DFT results

Formula; Symmetry; System; experimental value; Method; Remark; Volume per atom [Å3/atom]
monoclinic AgScBaSe₃; P2₁/m; -0.8% isotropic strain within the (001) plane; -; PBEsol; -; 24.7
tetragonal AgTiHf; P4/mmm; -; -; r2SCAN; -; 18.7
tetragonal Al₅Pt₂Co₂Rh; P4/mmm; -; -; PBEsol; -; 12.9
In4PbGe3Te4; Pm; +2.25% biaxial strain in the (001) plane; -; HSE06+D3(BJ); -; 32.0
CrPt; P4/mmm; -; -; SOGGA; -; 13.3
monoclinic Cu₃AsS₃Se; Cm; -1.5% isotropic strain within the (010) plane; -; r2SCAN; -; 18.6
trigonal FeOsBaO₆; P3̄1m; -; -; PBEsol; -; 14.3
Fe3AlN4; R3m; -; -; PBEsol; -; 9.5
rhombohedral MnLaP₂; R3̄m; -; -; r2SCAN; -; 20.5
HfFePd6; P4/mmm; -; -; PBEsol; not the ground state; 14.8
cubic inverse perovskite Ca₃GeO; -; at p = 2 GPa; Ca3GeO (Pm-3m) at ambient pressure: volume = 21.14 Å³/atom (diffraction); HSE06; -; 20.4
γ′-Co₄N; -; -; -; SCAN; -; 10.1